Calculated properties

Task: estimate the r2SCAN+rVV10 result for GaIO₆Zn (P312).
Answer: cell volume per atom 10.1 Å³ per atom

Q: What does r2SCAN meta-GGA give for Sr4Ti4O11 (Amm2)?
A: The cell volume per atom is 12.6 Å³ per atom.

Q: What does rev-vdW-DF2 give for GaS (P6̄2c)?
A: The cell volume per atom is 22.7 Å³ per atom.
In experiments on GaS (P63/mmc), the volume is 21.57 Å³/atom (diffraction).

Q: What does r2SCAN meta-GGA give for AlAsRu₂ (P2₁)?
A: The cell volume per atom is 14.2 Å³ per atom.

Q: What does r2SCAN meta-GGA give for Pt₂W (Cmcm)?
A: The cell volume per atom is 15.2 Å³ per atom.

Q: What does r2SCAN+rVV10 give for Al₃Ru₈Sn₂Ta₃ (Pm3̄m)?
A: The cell volume per atom is 14.8 Å³ per atom.

Q: What does r2SCAN meta-GGA give for Ge₃Ni₇ (C2/m)?
A: The cell volume per atom is 11.5 Å³ per atom.

Q: What does r2SCAN meta-GGA give for S₄Sc₇Se₄Sr (Pmmm)?
A: The cell volume per atom is 20.0 Å³ per atom.